* A15 Mo3Ga (Pm-3n, no. 223): SCAN volume per atom 14.9 A^3/atom; vs experiment: volume 15.06 Å³/atom (65 K, diffraction)